When unstrained CdSO4 (Pmn21) is measured, the volume is 12.12 Å³/atom (diffraction). alpha-cadmium sulfate (Pmn21) (under biaxial strain of +1% in the (100) plane) was studied in PET-OMat-S (machine-learned potential), where its volume per atom equals 13.2 A^3/atom.
Experiment gives unstrained RbOs2O6 (Fd-3m) a volume of 14.37 Å³/atom (300 K, diffraction). RbOs2O6 (Fd-3m) (+1.5% uniaxial strain along [001]) was studied in PET-MAD-S 1.6 (machine-learned potential), where its volume per atom equals 14.4 A^3/atom.
Within MACE-MPA-0 (machine-learned potential), Sn2Cu3Ni3 (R-3m) (P = 2.5 GPa) is found to have a volume per atom of 13.4 A^3/atom.
Within LDA, SnMgO2 (Imma) (+0.5% axial strain in the [010] direction) is found to have a volume per atom of 16.1 A^3/atom.
As measured, SiO2 (P3221) has a volume of 12.55 Å³/atom (diffraction). Within PBEsol, silica (SiO2) (Fddd) is found to have a volume per atom of 13.9 A^3/atom.
ordered In0.5Ga0.5P (P3m1) was studied in GFN1-xTB (tight binding), where its volume per atom equals 24.1 A^3/atom.
Within MACE-MPA-0 (machine-learned potential), TaWCo3Cu (R3m) is found to have a volume per atom of 12.6 A^3/atom.
IrCuAl2 (P63mc) was studied in optB88-vdW, where its volume per atom equals 15.0 A^3/atom.
Within PBE, NiPtCoFe (Pmmm) (under biaxial strain of +2% in the (001) plane) is found to have a volume per atom of 12.8 A^3/atom.
Zn2Ti3TaSi2 (Fmm2) was studied in PBEsol, where its volume per atom equals 14.6 A^3/atom.
Ge2Sn (Imm2) was studied in CHGNet 0.3.0 (machine-learned potential) (remark: doubtful: it relaxed to a cell whose proportions differ from the given one's by over 8%), where its volume per atom equals 27.7 A^3/atom.
Within PET-MAD-S 1.6+D3(BJ) (machine-learned potential), TiSi4C5 (R3m) (under biaxial strain of -2% in the (0001) plane) is found to have a volume per atom of 10.4 A^3/atom.
Within r2SCAN, ordered InP0.6As0.4 (Cm) (-0.5% axial strain in the [001] direction) is found to have a volume per atom of 26.7 A^3/atom.
Within CHGNet 0.3.0 (machine-learned potential), ordered Na0.5Li0.5NbO3 (R3) (under biaxial strain of -2% in the (0001) plane) is found to have a volume per atom of 11.7 A^3/atom.
Within MACE-MPA-0+D3(BJ) (machine-learned potential), ordered Sn0.25Ge0.25Si0.5O2 (P3m1) is found to have a volume per atom of 20.5 A^3/atom.
Within rev-vdW-DF2, ordered SnS0.375Se0.375Te0.25 (Pm) (-1.5% axial strain in the [100] direction) is found to have a volume per atom of 27.7 A^3/atom.
ordered Ge0.25Si0.75O2 (C2) (under biaxial strain of -1% in the (100) plane) was studied in LDA, where its volume per atom equals 13.4 A^3/atom.
Within r2SCAN, ordered Mg0.5Zn0.5Zr2O5 (Amm2) is found to have a volume per atom of 13.5 A^3/atom.
Bi4AsO4Br (C2/m) (P = 1 GPa) was studied in PET-MAD-S 1.6+D3(BJ) (machine-learned potential), where its volume per atom equals 18.6 A^3/atom.
Within PBEsol, In2GaN2Sb (Imm2) is found to have a volume per atom of 18.8 A^3/atom.
When unstrained Ba2YNbO6 (Fm-3m) is measured, the volume is 14.99 Å³/atom (diffraction). BYNO (Ba2YNbO6) (Fm-3m) (under biaxial strain of +1.5% in the (110) plane) was studied in PBE, where its volume per atom equals 15.7 A^3/atom.
GeSi11 (P-4m2) (+2.4% biaxial strain in the (001) plane) was studied in PET-OMat-S (machine-learned potential), where its volume per atom equals 21.3 A^3/atom.
Bi2Mn2Ga2O9 (Pbam) was studied in PBE+U, where its volume per atom equals 14.1 A^3/atom.
When NiSi2 (Fm-3m) is measured, the volume is 13.17 Å³/atom (diffraction). Within PBEsol, NiSi2 (Fm-3m) is found to have a volume per atom of 13.0 A^3/atom.